Crystal & Symmetry & Method & Remark & Result & measured \\
\hline
ZrSe$_2$Br$_2$ & C2/m & r2SCAN+rVV10 shifted to the HSE06 gap & - & RI at 589 nm (44° from the c axis) 2.56; refractive index along the b axis at 589 nm 2.72; index of refraction at 22° to the a-axis for a wavelength of 589 nm 2.82 & - \\
Sr$_2$LaPt & P4/nmm & r²SCAN & - & Sr 4d partial density of states at the Fermi level per eV per Sr atom 0.74; La 5d partial density of states at the Fermi level per eV per La atom 0.53; La 4f partial density of states at the Fermi level per eV per La atom 0.063; Pt 5d partial density of states at the Fermi level per eV per Pt atom 0.041 & - \\
Rb2CeCu3F12 & Cm & HSE06 & - & calculated min. direct gap 3.18 eV & - \\
Rb$_3$YNb$_2$O$_8$ & P$\bar{3}$m1 & HSE06 & - & calculated min. direct gap 6.03 eV; calculated band gap including spin-orbit coupling 5.91 eV & - \\
Cr$_2$FeCo$_9$ & P4/mmm & r²SCAN & - & unscreened Drude plasma frequency ħω_p 3.83 eV; lowest of the three principal unscreened plasma energies 3.52 eV; lowest plasmon energy 11.88 eV; Q$_{LSP}$ (−ε′/ε″) at 633 nm 0.28; solar energy absorption of an opaque layer 33 %; visible transmittance T$_{vis}$ at a film thickness of 10 nm 14 % & - \\
LaPtZn$_2$Si & Imm2 & r²SCAN & - & La 5d PDOS per atom integrated over occupied states 2.5; centroid of the occupied La 5d PDOS (E$_F$ = 0) -2.37 eV; La 4f PDOS per atom integrated over occupied states 0.2; centroid of the occupied La 4f PDOS (E$_F$ = 0) -1.93 eV; Pt 5d PDOS per atom integrated over occupied states 9.1; centroid of the occupied Pt 5d PDOS (E$_F$ = 0) -3.42 eV & - \\
TaZn$_2$ & Fd$\bar{3}$m & r²SCAN & - & Ta 5d partial density of states at the Fermi level per eV per Ta atom 0.76; Zn 3d partial density of states at the Fermi level per eV per Zn atom 0.016 & - \\
tetragonal Br4 Cs2 F2 W1 & I4/mmm, tetragonal & r2SCAN+U+rVV10 shifted to the HSE06 gap & - & calculated absorption onset relative to the band gap 1.93 eV; direct-transition absorption onset at α = 10 × 10⁴ cm⁻¹ 3.88 eV; absorption coefficient at 589 nm from direct transitions 0.059 per μm; theoretical maximum power conversion efficiency of a 0.5 μm thick solar cell from direct absorption 1.0 % & - \\
MgMnRh$_2$ & P4/mmm & r²SCAN & - & principal EFG component V$_{zz}$ at the Mg site 0.04 ×10²¹ V/m²; η of the EFG at Mg 0.17; modulus of the magnesium nuclear quadrupole coupling e²Qq/h 0.198 MHz; highest Mg NQR frequency 0.059 MHz; principal EFG component V$_{zz}$ at the Mn site -0.33 ×10²¹ V/m²; η of the EFG at Mn 0.65 & - \\
La$_6$NbO$_{12}$ & R$\bar{3}$ & r²SCAN & - & average volume per atom 16 Å³ per atom & - \\
RaBe(PO$_4$)F & Cc & r²SCAN & - & n-type DOS effective mass 0.42 mₑ; effective density of states at the conduction band edge at 300 K 6.9e+18 per cm³; energy separation to the next conduction band 1.44 eV; m$_h$* 9.4 mₑ; density of states effective mass of holes 18 mₑ; valence-band effective DOS at 300 K 1.9e+21 per cm³ & - \\
CaCuBN & P4/nmm & r²SCAN & - & shortest B–N bond length 1.36 Å; shortest Cu–B bond length 2.24 Å; shortest Ca–N bond length 2.42 Å & - \\
ZnMn3F8 & C222 & r2SCAN+U shifted to the HSE06 gap & - & direct-transition absorption onset at α = 1 × 10⁴ cm⁻¹ 5.95 eV; calculated absorption onset relative to the band gap 1.32 eV; direct-transition absorption onset at α = 10 × 10⁴ cm⁻¹ 7.88 eV; absorption coefficient at 589 nm from direct transitions 0.00 per μm; theoretical maximum power conversion efficiency of a 0.5 μm thick solar cell from direct absorption 0.0 % & - \\
Sc$_3$HfCu$_2$ & P4/mmm & r²SCAN & - & Fermi-level density of states g(E$_F$) in the presence of SOC 0.75 per eV per atom; binding energy per atom relative to free atoms (SOC included) 4.46 eV atom⁻¹ & - \\
Ca$_2$MgIn & P4/mmm & r²SCAN & - & stiffness coefficient c$_{11}$ 77.4 GPa; stiffness coefficient c$_{12}$ -3.9 GPa; stiffness coefficient c$_{13}$ 24.4 GPa; stiffness coefficient c$_{33}$ 49.6 GPa; stiffness coefficient c$_{44}$ 38.2 GPa; stiffness coefficient c$_{66}$ 10.3 GPa & - \\
La$_4$O$_3$Br$_4$ & Pmm2 & HSE06 & - & calculated min. direct gap 1.64 eV; calculated band gap including spin-orbit coupling 1.22 eV & - \\
ScRuP & Pnma & r²SCAN & - & unscreened Drude plasma frequency ħω_p 2.30 eV; lowest of the three principal unscreened plasma energies 2.04 eV; lowest plasmon energy 20.23 eV; solar energy absorption of an opaque layer 50 %; visible transmittance T$_{vis}$ at a film thickness of 10 nm 25 %; width of the hyperbolic region 0.00 eV & - \\
monoclinic Br6 I2 K3 U1 & C2/m, monoclinic & r2SCAN+U & - & m$_e$* at 19° from [10$\bar{1}$] 15 mₑ & - \\
ZrTiO4 & I41/a & r²SCAN & - & n-type DOS effective mass 8.4 mₑ; effective density of states at the conduction band edge at 300 K 6.1e+20 per cm³; energy separation to the next conduction band 0.00 eV; m$_h$* 2.3 mₑ; density of states effective mass of holes 3.5 mₑ; valence-band effective DOS at 300 K 1.6e+20 per cm³ & - \\
CaMg$_3$Au$_4$ & P4/mmm & r²SCAN & - & unscreened plasma frequency 7.03 eV; RMS Fermi velocity 10.8 ×10⁵ m/s; ρ$_{0λ}$ product 11.2 ×10⁻¹⁶ Ω m²; ħω_p,min 6.90 eV; largest principal value of ω$_p$ 7.10 eV; ρ$_{0λ}$ along the best axis 11.1 ×10⁻¹⁶ Ω m² & - \\
Ni$_2$IrGe & P4/mmm & r²SCAN & - & ρλ figure of merit along the worst transport axis 18.1 ×10⁻¹⁶ Ω m²; spin polarization of the current 37 % & - \\
KGaPaBr6 & P-31c & r2SCAN+rVV10 & - & average Bader volume per K atom 22.4 Å³; average Bader volume per Ga atom 23.8 Å³; average Bader volume per Pa atom 20.9 Å³; average Bader volume per Br atom 42.9 Å³ & - \\
C9H5ClN2O2 & P-1 & r2SCAN+rVV10 & - & average volume per atom 10 Å³ per atom & volume = 10.88 Å³/atom (293 K, diffraction) \\
Ag$_3$Au$_4$Zn$_2$ & C2/m & r²SCAN & - & calculated band gap including spin-orbit coupling 0.00 eV & - \\
Ba$_2$AgAu & Pmc2$_1$ & r²SCAN & - & unscreened plasma frequency 2.57 eV; RMS Fermi velocity 3.75 ×10⁵ m/s; ρ$_{0λ}$ product 29.8 ×10⁻¹⁶ Ω m²; ħω_p,min 2.40 eV; largest principal value of ω$_p$ 2.79 eV; ρ$_{0λ}$ along the best axis 25.9 ×10⁻¹⁶ Ω m² & - \\
Sc$_6$RuPt$_5$ & Cmmm & r²SCAN & metallic, and in good metals electrons carry most of the heat & bulk-to-shear modulus ratio 4.39; speed of sound (longitudinal) 4.31 km/s; shear wave velocity 1.80 km/s; average elastic wave velocity v$_m$ 2.03 km/s; Θ$_D$ 234 K; κ$_{ph}$,min 0.65 W/mK & - \\
FeRhPt2 & P4/mmm & r²SCAN & - & average Bader charge of Fe 0.97 e; average Bader charge of Rh -0.04 e; average Bader charge of Pt -0.46 e & - \\
Mg4AuBi & Pmc21 & r²SCAN & - & interband ε$_2$ at 0.5 eV 51; interband ε$_2$ at 0.75 eV 32; interband ε$_2$ at 1 eV 35; interband ε$_2$ at 1.25 eV 32; interband ε$_2$ at 1.5 eV 26; interband ε$_2$ at 2 eV 28 & - \\
YBO3 & P-1 & r²SCAN & - & ΔH$_f$ -3.4 eV atom⁻¹ & - \\
Cs$_2$MnSnCl$_6$ & Fm$\bar{3}$m & r2SCAN+U+rVV10 & - & splitting between the top valence band and the next same-spin band 0.38 eV & - \\
Hf$_4$C$_2$Te & R$\bar{3}$m & r²SCAN & - & average volume per atom 17 Å³ per atom & - \\
Zr$_4$ZnSnC$_2$ & P$\bar{6}$m2 & r²SCAN & - & unscreened Drude plasma frequency ħω_p 3.53 eV; lowest of the three principal unscreened plasma energies 1.48 eV; lowest plasmon energy 16.19 eV; Q$_{LSP}$ (−ε′/ε″) at 633 nm 0.06; solar energy absorption of an opaque layer 46 %; visible transmittance T$_{vis}$ at a film thickness of 10 nm 31 % & - \\